With HSE06 hybrid DFT, we obtain for Si substituting for In (site 1 of 2) in In2GaAl3P6 (space group P3m1) (1 in 6) (remark: doubtful: it includes the strain energy of another functional's geometry) a substitutional energy of 1.15 eV.

As measured, undoped La2O3 (P-3m1) has a band gap of 5.4 eV (single crystal, optical absorption edge). Calculations on Si substituting for O (6-fold site) in hexagonal La2O3 (space group P-3m1) (1 in 18) with HSE06 hybrid DFT (remark: doubtful) yield a theoretical largest energy gap near the Fermi level of 1.087 eV.

With DFT (PBEsol), we obtain for Ni₂AgCuBa₂F₁₂ (space group C2, no. 5) a ρ_calc of 4.680 g/cm^3, an avg. NN distance rNN of 2.022 Å, a unit-cell parameter a of 12.00 Å, a lattice parameter b of 9.392 Å, a unit-cell parameter c of 5.555 Å and a ∠(a, c) of the conventional cell of 116.2 °.

Calculations on a Sn_{V} center in Cr₄V₃ (space group R3̄, no. 148) (sublattice concentration 1/12) with HSE06 hybrid DFT yield a mean density of states in a window of roughly ±0.4 eV centred on EF of 0.575 states/eV per atom.

With PET-MAD-S 1.6 (machine-learned potential), we obtain for an Au_{In} center in InTi₃ (space group Pm3̄m, no. 221) (sublattice concentration 1/8) a substitutional energy of -0.15 eV.

Calculations on Rb substituting for Ba in BaCd2 (space group Imma) (1 in 8) with HSEsol yield a mean density of states in a window of roughly ±0.4 eV centred on EF of 0.616 states/eV per atom.

Calculations on the (100) facet of In₃Ti₄Hf₂ (space group C2/m, no. 12) (20.7 Å thick) with r2SCAN+D3(BJ) yield a mean density of states in a window of roughly ±0.2 eV centred on EF of 0.831 states/eV per atom.

Calculations on N substituting for B in Pt3B2 (space group R-3c) (1 in 16) with MS0 yield a mean density of states in a window of roughly ±0.4 eV centred on EF of 0.217 states/eV per atom.

Calculations on a Li_{Ti} center in TiZrTe₄ (space group P2/m, no. 10) (sublattice concentration 1/4) with PBEsol+DMFT yield a largest long-lived d-shell local moment in the paramagnetic state of 0.059 μ_B and an instantaneous d-shell moment (maximum over sites) of 1.524 μ_B.

With r2SCAN+D3(BJ), we obtain for a Bi_{Sn} center in SnIn₃AuSb (space group Pmm2, no. 25) (sublattice concentration 1/4) (remark: doubtful: it includes the strain energy of another functional's geometry) a substitutional energy of -0.10 eV.

With DFT (PBEsol), we obtain for SnAuCa₄N₂ (space group Amm2, no. 38) a heat of formation of -0.82 eV per atom.

With HSE06 hybrid DFT, we obtain for CuAg (space group R3̄m, no. 166) (remark: doubtful: it includes the strain energy of another functional's geometry) a heat of formation of 0.10 eV per atom.

With HSE06+D3(BJ), we obtain for a neutral In vacancy (site 5 of 6) in In3GaSe2S2 (space group P3m1) (48-atom cell) a theoretical energy gap between occupied and unoccupied states of 0.000 eV.

With SevenNet-0 (machine-learned potential), we obtain for the (100) facet of Ti₃HfP₂ (space group I4mm, no. 107) (7.2 Å thick) a surface energy per unit area of 1.71 J m-2.

With r2SCAN meta-GGA, we obtain for Lu₃YSi₄ (space group Cm, no. 8) a ρ_calc of 7.419 g/cm^3, an avg. NN distance rNN of 2.677 Å, a unit-cell parameter a of 8.351 Å, a lattice parameter b of 7.545 Å, a unit-cell parameter c of 5.565 Å and a ∠(a, c) of the conventional cell of 112.0 °.

With r2SCAN meta-GGA, we obtain for the (101) facet of Pt₄Sc₅Mg (space group P4/mmm, no. 123) (9.8 Å thick) an avg. NN distance rNN of 2.713 Å, a distance between the top and bottom atomic planes of the slab of 9.312 Å and a shortest nearest-neighbor distance of 2.634 Å.